Calculated properties

## PtNi2GeSi2 in Pmm2, at 4 GPa
DFT (PBEsol) results
density of states within about 0.4 eV of the Fermi level: 0.262 states/eV per atom

## ZrTa6C7 in R-3m
DFT-LDA results
density of states within about 0.4 eV of the Fermi level: 0.295 states/eV per atom

## MgSnO2 in P3m1, on the lattice of MgZnO2
vdW-DF2 results
density of states within about 0.4 eV of the Fermi level: 0.166 states/eV per atom

## Ti4CoAl7 in Imm2, -4.5% biaxial strain in the (001) plane
SCAN results
density of states within about 0.4 eV of the Fermi level: 0.518 states/eV per atom

## FeI2 in P-3m1
r2SCAN meta-GGA results
density of states within about 0.4 eV of the Fermi level: 0.742 states/eV per atom
largest spin moment on one atom: 3.584 μB
measured: ordered moment 3.7 μB (for Fe)

## SnSi11 in P3m1, using the GeSi11 cell parameters
DFT-LDA results
density of states within about 0.4 eV of the Fermi level: 0.078 states/eV per atom

## MoCoAl10 in R-3
DFT-LDA results
density of states within about 0.4 eV of the Fermi level: 0.457 states/eV per atom

## pyrite-type PtBi2
WC results
density of states within about 0.4 eV of the Fermi level: 0.380 states/eV per atom

## PbSiGe2 in P1
DFT (PBEsol) results
density of states within about 0.4 eV of the Fermi level: 0.125 states/eV per atom

## Ta3RuC2 in P6_3/mmc
DFT (PBE) results
density of states within about 0.4 eV of the Fermi level: 0.515 states/eV per atom

## MnGa4 in Im-3m, biaxially strained by +1.2% in the (001) plane
DFT (PBE) results
remark: doubtful
density of states within about 0.4 eV of the Fermi level: 0.300 states/eV per atom

## Nb2VN3 in P-6m2, +3.6% biaxial strain in the (0001) plane
r2SCAN meta-GGA results
density of states within about 0.4 eV of the Fermi level: 0.228 states/eV per atom
energy relative to the unstrained cell: 57.22 meV/atom
mean in-plane stress, positive in tension: 23.73 GPa

## TaMo2ReS8 in P2/m, at 1.5 GPa
DFT-LDA results
density of states within about 0.4 eV of the Fermi level: 0.449 states/eV per atom

## Si2CGe in Cm, [100] axis strained uniaxially by +2.4%
PBE+D3(BJ) results
density of states within about 0.4 eV of the Fermi level: 0.187 states/eV per atom

## Cs3PtO2 in P42/mnm
DFT (PBEsol) results
remark: doubtful
density of states within about 0.4 eV of the Fermi level: 0.739 states/eV per atom

## MnFe2Ni9 in P4/mmm, biaxially strained by -0.5% in the (001) plane
DFT (PBEsol) results
density of states within about 0.4 eV of the Fermi level: 0.850 states/eV per atom
spin polarisation near the Fermi level: -33.65 %
largest spin moment on one atom: 3.201 μB
energy relative to the unstrained cell: 0.451 meV/atom
mean in-plane stress, positive in tension: -1.389 GPa